Computed values

NiCo$_{2}$FeN in P4/mmm was studied in DFT-HSE06, where its wavenumber of the lowest-lying optical phonon at the Brillouin zone centre (negative if imaginary) equals 117.5 cm^-1.
Within HSE06+D3(BJ), Mo$_{2}$Ti$_{2}$S$_{5}$Te$_{3}$ in P3m1 (under uniaxial strain of +2.25% in the [1$\bar{1}$00] direction) is found to have a mean atomic volume of 19.8 A^3/atom.
Within HSEsol, CdScY in I4mm is found to have a computed band gap of 0.00 eV.
Within BEEF-vdW, PbCdSn2Se4 in P2/m (-0.8% biaxial strain in the (001) plane) is found to have a mean atomic volume of 28.0 A^3/atom.
Within mBEEF, CuCa$_{2}$O$_{3}$ in Immm (under uniaxial strain of +1% in the [001] direction) is found to have a near-Fermi-level density of states (DOS, window half-width ≈ 0.2 eV) of 0.118 states/eV per atom.
Within DFT-r2SCAN, Mg4O3F2 in C2/m is found to have a wavenumber of the lowest-lying optical phonon at the Brillouin zone centre (negative if imaginary) of 195.3 cm^-1, a mean κ$_{lat}$ (T = 300 K) of 12.91 W/(m·K) and an average lattice thermal conductivity of the isotopically pure crystal at 300 K of 13.19 W/(m·K).
TiNb$_{2}$C$_{3}$ in Immm was studied in DFT-PBEsol, where its near-Fermi-level density of states (DOS, window half-width ≈ 0.2 eV) equals 0.328 states/eV per atom, its Voigt–Reuss–Hill shear modulus equals 214.7 GPa, its isotropic Young's modulus in the Voigt–Reuss–Hill (VRH) scheme equals 521.4 GPa, its direction-averaged Drude plasma frequency equals 6.187 eV, its (ρλ)_avg over directions equals 9.042 10⁻¹⁶ Ω m² and its ν$_{VRH}$ equals 0.214.
Within HSE06+D3(BJ), In$_{3}$Te$_{4}$ in R$\bar{3}$m (under uniaxial strain of -1.5% in the [1$\bar{1}$00] direction) is found to have a computed band gap of 0.00 eV.
Within r2SCAN+D3(BJ), Pd2AgSn2 in P-3m1 is found to have a computed band gap of 0.00 eV.
In$_{2}$AlRhMg$_{2}$ in C2/m was studied in DFT-PBEsol, where its formation energy equals -0.22 eV per atom.
Within LMBJ, In2Ga3AlP6 in Pmm2 is found to have a computed lowest direct bandgap of 2.125 eV.
Ti$_{3}$ScSb$_{2}$P$_{2}$ in P3m1 was studied in DFT-PBEsol, where its formation energy equals -1.05 eV per atom.
When Ti0.75Nb0.25C (alloy, Fm-3m) is measured, the Young's modulus is 497 GPa (nanoindentation). NbTi3C4 in Pmmm was studied in MACE-MPA-0 (machine-learned potential), where its Voigt–Reuss–Hill shear modulus equals 197.8 GPa, its isotropic Young's modulus in the Voigt–Reuss–Hill (VRH) scheme equals 481.4 GPa, its ν$_{VRH}$ equals 0.217, its v$_{L}$ (polycrystal) equals 9.853 km/s, its S-wave velocity of the polycrystalline material equals 5.926 km/s and its Θ$_{D}$ (elastic) equals 891.5 K.
ZrSc$_{2}$Zn in P4/mmm was studied in PET-MAD-S 1.6 (machine-learned potential), where its formation energy equals -0.21 eV per atom.
In$_{4}$CuNi in P4/mmm was studied in DFT-r2SCAN, where its basal-plane ρ$_{e}$-ph at 300 K equals 5.076 μΩ·cm, its ρ$_{c}$ (phonon-limited, 300 K) equals 5.774 μΩ·cm, its electron-phonon coupling constant λ equals 0.275 and its mean free path l$_{e}$ of conduction electrons at 300 K equals 19.35 nm.
ZnAg$_{2}$La in R$\bar{3}$m (in the SrAg$_{2}$Zn lattice) was studied in DFT-r2SCAN, where its ρλ perpendicular to the c-axis equals 9.713 10⁻¹⁶ Ω m² and its product of resistivity and electron mean free path along the c direction equals 19.16 10⁻¹⁶ Ω m².
Within DFT-r2SCAN, ZrY$_{2}$P$_{3}$ in I4/mmm ((001) biaxial strain, ε = +1%) is found to have a relative change in the (001) interplanar spacing of -0.252 %.
ZrSrP$_{2}$O$_{8}$ in P$\bar{3}$ was studied in DFT-HSE06, where its wavenumber of the lowest-lying optical phonon at the Brillouin zone centre (negative if imaginary) equals -54.45 cm^-1.
WVS₃Se in #156 was studied in rVV10 (remark: without LO-TO splitting), where its highest-frequency Γ mode without LO–TO splitting equals 398 cm^-1.
Within DFT-HSE06, ZnRh$_{2}$Ta in Pmmm is found to have a mean atomic volume of 14.7 A^3/atom.
Within BLYP, Na3HgF6 in R3 (at 4 GPa) (remark: doubtful: the average over energy may be far from the value at the Fermi level itself, and can even change the other way) is found to have a near-Fermi-level density of states (DOS, window half-width ≈ 0.2 eV) of 1.020 states/eV per atom.
Within optB88-vdW, AuSiAs in R3m (under uniaxial strain of +3% in the [11$\bar{2}$0] direction) is found to have a strain energy of 5.621 meV per atom and a stress along the uniaxial loading direction (positive for tension) of 2.497 GPa.
VBr2 in P-3m1 was studied in rVV10, where its mean atomic volume equals 25.8 A^3/atom.
Within PET-OMat-S (machine-learned potential), NiCrBaAs$_{2}$ in I$\bar{4}$m2 ((100) biaxial strain, ε = +3.6%) (remark: without LO-TO splitting) is found to have a highest-frequency Γ mode without LO–TO splitting of 267 cm^-1.